First-principles data

According to PBE0, CaO₃ (Aea2) ((001) plane strained biaxially by +1.5%, remaining dimensions unchanged) has a computed band gap of 5.35 eV.
According to hybrid DFT (HSE06), Al4P3As (Amm2) (-3% biaxial strain in the (010) plane) has a computed band gap of 1.63 eV.
At the vdW-DF2 level, NaAlP₂Se₃S₃ (P1) shows a computed band gap of 1.64 eV.
According to DFT-PBEsol, orthorhombic OsB₂ (+2% (001) biaxial strain) has a computed band gap of 0.00 eV. Experimentally, unstrained OsB2 (orthorhombic, Pmmn) has a band gap of 0 eV (metallic, no gap).
According to DD-RSH-CAM, Sn₃MgO₄ (Amm2) ([010]–[100] shear strain: +4.5%) has a computed band gap of 1.77 eV.
At the hybrid DFT (HSE06) level, MgGaAlSeS₂Te (P1) shows a computed band gap of 2.96 eV.
According to DD-RSH-CAM, ordered Ca₀.₇₅Sr₀.₂₅O (Cmmm) has a computed band gap of 6.65 eV.
According to MS2, Nb₂WAl (Fm-3m) has a computed band gap of 0.00 eV.
At the r2SCAN-L level, cubic CsO4Cl (F-43m) shows a computed band gap of 5.75 eV.
At the DFT-PBEsol level, CsLiTe (P-6m2) shows a computed band gap of 2.00 eV.
According to hybrid DFT (HSE06), CuGaBr₄ (I-4) (constrained to the CuAlBr₄ lattice) has a computed band gap of 3.41 eV.
At the hybrid DFT (HSE06) level, ZnWO₄ (P2/c) (uniaxially strained by -1% along [010]) shows a computed band gap of 4.54 eV.